4H-germanium, started as P63/mmc | DFT-PBE (remark: doubtful) | elastic stiffness c44: 34.72 GPa | Poisson's ratio ν$_{H}$ in the Hill approximation: 0.222 | empirical Vickers hardness estimate: 6.070 GPa | aggregate compressional wave velocity V$_{P}$: 4.748 km/s | isotropic aggregate V$_{S}$: 2.837 km/s | Debye temperature from elastic constants: 323.4 K; vs expt.: Ge (Fd-3m): Poisson's ratio = 0.207 (isotropic average of measured elastic constants), Knoop hardness = 7.65 GPa, Debye temperature = 362 K (value at 0 K); Ge (cubic, Fd-3m): longitudinal speed of sound = 5.295 km/s (0 K), transverse speed of sound = 3.207 km/s (0 K)
In$_{6}$NAs$_{5}$ (P3m1) | MACE-MPA-0 (machine-learned potential) | elastic stiffness c44: 17.47 GPa | Poisson's ratio ν$_{H}$ in the Hill approximation: 0.352 | empirical Vickers hardness estimate: 2.875 GPa | aggregate compressional wave velocity V$_{P}$: 3.902 km/s | isotropic aggregate V$_{S}$: 1.865 km/s | Debye temperature from elastic constants: 207.5 K
rock-salt lutetium monoselenide | DFT-PBE | elastic stiffness c44: 3.18 GPa | Poisson's ratio ν$_{H}$ in the Hill approximation: 0.378
Ag$_{5}$Ge$_{2}$ (R$\bar{3}$m) | MACE-MPA-0 (machine-learned potential) | elastic stiffness c44: 15.53 GPa | Poisson's ratio ν$_{H}$ in the Hill approximation: 0.401 | aggregate compressional wave velocity V$_{P}$: 3.275 km/s | isotropic aggregate V$_{S}$: 1.333 km/s | Debye temperature from elastic constants: 168.5 K
bismuth triiodide (P$\bar{3}$1m) | PET-OMAD-S+D3(BJ) (machine-learned potential) | elastic stiffness c44: 8.54 GPa | Poisson's ratio ν$_{H}$ in the Hill approximation: 0.289
LaBiAl$_{2}$O$_{6}$ (P4/mmm) | PET-OMat-S (machine-learned potential) | elastic stiffness c44: 143.2 GPa | Poisson's ratio ν$_{H}$ in the Hill approximation: 0.238 | aggregate compressional wave velocity V$_{P}$: 6.831 km/s | isotropic aggregate V$_{S}$: 4.007 km/s | Debye temperature from elastic constants: 595.4 K
Ni$_{4}$GeSi$_{3}$ (R3) | SevenNet-l3i5 (machine-learned potential) | elastic stiffness c44: 24.91 GPa | Poisson's ratio ν$_{H}$ in the Hill approximation: 0.416 | aggregate compressional wave velocity V$_{P}$: 5.447 km/s | isotropic aggregate V$_{S}$: 2.070 km/s | Debye temperature from elastic constants: 306.1 K
Cu3Au-type Pt$_{3}$Ni | DFT-PBE | elastic stiffness c44: 115.5 GPa | largest atomic spin magnetic moment: 0.753 μB | Poisson's ratio ν$_{H}$ in the Hill approximation: 0.345 | aggregate compressional wave velocity V$_{P}$: 4.473 km/s | isotropic aggregate V$_{S}$: 2.174 km/s | Debye temperature from elastic constants: 297.7 K
Al2AsSb (R3m) | PET-MAD-S 1.6 (machine-learned potential) | elastic stiffness c44: 29.23 GPa
Ag$_{2}$Sb (R$\bar{3}$m) | PET-OMAD-S (machine-learned potential) | elastic stiffness c44: 28.70 GPa | Poisson's ratio ν$_{H}$ in the Hill approximation: 0.382 | aggregate compressional wave velocity V$_{P}$: 3.459 km/s | isotropic aggregate V$_{S}$: 1.513 km/s | Debye temperature from elastic constants: 187.3 K
TiCo2Ni (P4/mmm) | MACE-MPA-0 (machine-learned potential) | elastic stiffness c44: 154.4 GPa | Poisson's ratio ν$_{H}$ in the Hill approximation: 0.273 | aggregate compressional wave velocity V$_{P}$: 6.812 km/s | isotropic aggregate V$_{S}$: 3.806 km/s | Debye temperature from elastic constants: 554.7 K
SmZnSi (P4/nmm) | MACE-MPA-0 (machine-learned potential) | elastic stiffness c44: 41.30 GPa